DFT results

Calculations on TiV2O4 (Imma) with r2SCAN+U yield a calculated least direct gap of 0.86 eV. With HSE06, we obtain for RbLaW2O8 (C2/m) a volume of 15 Å³/atom. As measured, RbLaW2O8 (C2/m) has a volume of 14.68 Å³/atom (diffraction). With r2SCAN, we obtain for Zr2Ti2C3 (C2/m) a volume of 13 Å³/atom. Calculations on Li3Mg4Ni(102) (P4/mmm) with r2SCAN yield a work function of 3.2 eV. Calculations on Sr2GaTaO6 (I4/m) with an independent-particle absorption spectrum (r2SCAN, shifted to HSE06's gap) yield a calculated height of the onset of absorption above the band gap of 0.19 eV, a birefringence at 589 nm of 0.007 and a refractive index at 589 nm of 2.03. With rev-vdW-DF2, we obtain for Cs2Re2S5 (R-3c) a density of 5.11 g/cm³ and an energy above competing phases of 12 meV/atom. With time-dependent LDA, we obtain for ordered AlAs0.5P0.5 (P-4m2) a main peak of electron energy loss by TDDFT of 16.1 eV. With r2SCAN, we obtain for Ba7Sn3O2 (Cmmm) a largest atomic moment of 0.29 μB, a magnetisation of 0.00 T, a size of the spin polarisation at Fermi level of 0.00 % and a lead of parallel spins over the best other order of -19 meV per magnetic atom. With HSE06, we obtain for NaSc3(H2PO3)6(HPO3)2 (P-1) a calculated band gap of 7.3 eV. With HSE06, we obtain for Ba2GeP2 (P21/c) a calculated least direct gap of 1.19 eV. With time-dependent r2SCAN, we obtain for AgIn5S8 (F-43m) a main peak of electron energy loss by TDDFT of 16.5 eV. With HSE06+D3, we obtain for CuPt-ordered Ga0.5Al0.5As a calculated least direct gap of 1.93 eV, a density of 4.63 g/cm³ and an energy above competing phases of 4 meV/atom. Calculations on DyZn5 (P6/mmm) with r2SCAN yield an energy of formation of -0.3 eV/atom. Calculations on BaZnCl4 (Pnna) with r2SCANh yield a calculated band gap of 6.2 eV. Calculations on Mn2Co4GaGe (R-3m) with r2SCAN yield a net moment of 1.2 μB/atom. With the Bethe-Salpeter equation for an X-ray absorption spectrum (on r2SCAN's bands), we obtain for PrCdPO (R-3m) a cross-section at the first peak of the O K edge by the Bethe-Salpeter equation of 1.80 Mb. Calculations on HgIn4As4Se (R3m) with HSE06+D3 yield a calculated least direct gap of 0.44 eV, a calculated band gap with spin-orbit coupling of 0.30 eV, a density of 6.27 g/cm³ and an energy above competing phases of 8 meV/atom. With Boltzmann equation in r2SCAN+rVV10, we obtain for Li2BeI4 (I-42m) a share of the lattice thermal conductivity that is tunnelling between modes at 300 K by the Boltzmann equation in r2SCAN of 7.62 %, a ratio of the best direction's lattice thermal conductivity to the worst's at 300 K by the Boltzmann equation in r2SCAN of 1.54, a lattice thermal conductivity in its worst direction at 300 K by the Boltzmann equation in r2SCAN of 0.86 W/(m K), a mean width of the phonons, as a share of their frequency, at 300 K by the Boltzmann equation in r2SCAN of 3.31 % and a mean lattice thermal conductivity in r2SCAN with dispersion forces at 300 K of 1.02 W/(m K). With linear response in r2SCAN, we obtain for Sc8N5 (R-3m) (spin-orbit: if heavy) an electron-phonon coupling λ of 0.28. Calculations on MgHgS2 (P-4m2) with phonons at Γ and the response to a field (r2SCAN) yield a static permittivity, as AMSET was given it of 12.2 and a polar phonon's effective energy of 24 meV. With Meep, on r2SCAN, we obtain for TbNiSb2 (P4/nmm) a contrast of the mask's dense lines of 93.2 % and a mask's difference in best focus between two pitches of 8.8 nm. Calculations on LiTlZnSe2 (P3m1) with r2SCAN yield a Fröhlich coupling α of the holes of 1.45, a binding of the holes' large polaron of 26.4 meV, a mass of the holes' large polaron of 0.422 mₑ, a mean energy of the longitudinal polar phonons of 18 meV, an electronic permittivity behind the polarons of 6.96 and a static permittivity behind the polarons of 15.5. With r2SCAN, we obtain for Ca2Nb2O7 (P-1) a bulk modulus of 65 GPa. Calculations on LiNiVO4 (P4322) with r2SCAN+U yield a bulk modulus of 135 GPa. Calculations on Ga4SnSb2Te (I-4) with r2SCAN+rVV10 yield a net moment of 0.0 μB/atom. With Meep, on r2SCAN, we obtain for Co5Si2B (I4/mcm) a wire-grid extinction ratio at 248 nm of 38.6 dB and a wire-grid transmittance at 248 nm of 43 %. With r2SCAN+rVV10, we obtain for β-Ag3VO4 a highest vibration at Γ, without the longitudinal shift of 799 cm⁻¹. Experimentally, Ag3VO4 (C2/c) has a highest zone-centre phonon of 822 cm⁻¹ (powder, 295 K, Raman spectroscopy). Calculations on ZnCr5Se8 (F-43m) with r2SCAN yield a calculated band gap of 0.0 eV. With r2SCAN, we obtain for Er6C3Te2 (P-3m1) a resistivity at 300 K of a square wire 8 nm wide in r2SCAN of 106.7 μΩ cm. Calculations on HgGaSbTe (R3m) with HSE06+D3 yield an energy of formation of -0.2 eV/atom. With r2SCAN, we obtain for Zr5N2 (R-3m) a density of 6.59 g/cm³, an energy above competing phases of 62 meV/atom, a cohesive energy of 6.55 eV/atom and a states at Fermi level of 0.82 per eV per atom. Calculations on PdV2O6 (P-1) (temperature: 300) with Boltzmann equation in r2SCAN+U yield a mean lattice thermal conductivity at 300 K by the Boltzmann equation in r2SCAN+U of 8.07 W/(m K), a lattice thermal conductivity in r2SCAN+U at 300 K in the worst direction of 5.07 W/(m K), a ratio of the lattice thermal conductivity in r2SCAN+U at 300 K in the best direction to that in the worst of 2.12, a mean width of the phonons, as a share of their frequency, in r2SCAN+U at 300 K of 1.9 % and a share of the lattice thermal conductivity that is tunnelling between modes at 300 K by the Boltzmann equation in r2SCAN+U of 4.42 %.